Simulation summary

Q: What does r2SCAN+SOC give for RuB (P-6m2)?
A: The density of states within about 0.4 eV of the Fermi level is 0.283 states/eV per atom.

Task: estimate the r2SCAN+SOC result for Sn substituting for Nb in Ta4NbW5 (P4/mmm) (1 in 4).
Answer: substitution energy 1.47 eV

Task: estimate the HSE12 result for the (100) surface of In2AlAs3 (C2) (18.9 Å film).
Answer: ionization potential 5.58 eV

Q: What does r2SCAN+D3(BJ) give for the (100) surface of Mg2ScZn (I4/mmm) (4.5 Å film)?
A: The density of states within about 0.2 eV of the Fermi level is 0.579 states/eV per atom.

Task: estimate the EAM (force field) result for TiMo6 (Fmmm) (remark: without LO-TO splitting).
Answer: highest zone-center phonon frequency 287 cm⁻¹

Task: estimate the SevenNet-0 (machine-learned potential) result for ordered Ba0.25Ca0.75MgBi2 (I4mm).
Answer: volume 31.8 Å³ per atom

Q: What does DFT (PBEsol) give for CaPdCuZn (R3m)?
A: The formation energy is -0.37 eV per atom.

Task: estimate the DFT (r2SCAN) result for SrPb2Te3(11-20) surface (P-3m1) (film thickness 11.5 Å).
Answer: electron affinity 3.38 eV

Task: estimate the hybrid DFT (HSE06) result for a (001)-oriented film of Mg2Pd2Ga3 (approximately 12 Å thick, indexed in the unit cell of the ordered structure).
Answer: work function 4.02 eV

Q: What does DFT (r2SCAN) give for a neutral vanadium-on-Pd antisite defect (site 2 of 4) in V2Pd9Bi (P4/mmm) (supercell size: 24 atoms, reference: pure elements)?
A: The formation energy is 0.53 eV.

Task: estimate the DFT (r2SCAN) result for a W-on-Nb substitution in NbB3 (C2/c) (8.33% W doping).
Answer: density of states within about 0.4 eV of the Fermi level 0.237 states/eV per atom

Q: What does DFT (r2SCAN) give for GdPd2Si(001) surface (Pnma) (film thickness 8.3 Å)?
A: The work function is 3.57 eV.

Q: What does PET-MAD-S 1.6+D3(BJ) (machine-learned potential) give for YScIn2N4 (P4mm)?
A: The elastic constant C44 is 126.2 GPa, the Poisson's ratio (Hill average) is 0.228, the longitudinal speed of sound in a polycrystal is 6.886 km/s, the transverse speed of sound in a polycrystal is 4.087 km/s and the elastic Debye temperature is 577.6 K.

Q: What does r2SCAN+D3(BJ)-ATM give for a neutral O monovacancy (next to 3 Mg and 1 Ti) in Mg4TiSiO8 (C2/m) (supercell size: 28 atoms, reference: pure elements)?
A: The formation energy is 6.86 eV.

Q: What does hybrid DFT (HSE06) give for a Si-on-Cd substitution in CdGeP2 chalcopyrite (1 of 10 replaced)?
A: The calculated widest gap near the Fermi level is 1.202 eV and the calculated gap between filled and empty levels is 0.000 eV.
In experiments on undoped CdGeP2 (chalcopyrite, I-42d), the band gap is 1.8 eV (298 K).

Q: What does BEEF-vdW give for a neutral native Cs interstitial in CsMnO6At (P312) (supercell size: 27 atoms, reference: pure elements) (remark: doubtful: it includes the strain energy of another functional's geometry)?
A: The formation energy is -2.09 eV.

Q: What does PET-OMat-S (machine-learned potential) give for a neutral Ni monovacancy (12-fold site) in Sc3Ni7B2 (C2/m) (supercell size: 36 atoms, reference: pure elements)?
A: The formation energy is 2.41 eV.

Task: estimate the hybrid DFT (HSE06) result for KNaTeBr6 (P312) (remark: doubtful: it includes the strain energy of another functional's geometry).
Answer: formation energy -1.06 eV per atom

Task: estimate the hybrid DFT (HSE06) result for a N-on-O substitution (site 4 of 4) in HfSn3O8 (P2) (1 of 16 replaced).
Answer: substitution energy 4.63 eV

Task: estimate the hybrid DFT (HSE06) result for a Sb-on-P substitution in CsPO2H2 (Pnma) (1 of 8 replaced).
Answer: calculated widest gap near the Fermi level 6.039 eV and calculated gap between filled and empty levels 6.039 eV

Q: What does CAM-B3LYP give for a P-on-Zn substitution in ZnWO4 (P2/c) (1 of 8 replaced) (remark: doubtful)?
A: The calculated widest gap near the Fermi level is 4.784 eV.

Task: estimate the EAM (force field) result for ZrAu2Al(110) surface (Fm-3m) (film thickness 4.6 Å).
Answer: surface energy 1.00 J/m²

Q: What does GAM give for a 2D sheet of 4Ha-TaSe2 (layer count 4) (remark: doubtful: the cells may differ in a second way, such as a distortion that only some of them made, so their differences needn't come from the stated change)?
A: The work function is 5.27 eV.
When TaSe2 (P63/mmc) is measured, the work function is 5.5 eV (film, 4 layers, in-situ ultraviolet photoemission).

Task: estimate the LDA+U result for NiIn2SnO6 (R3).
Answer: largest spin moment on one atom 1.690 μB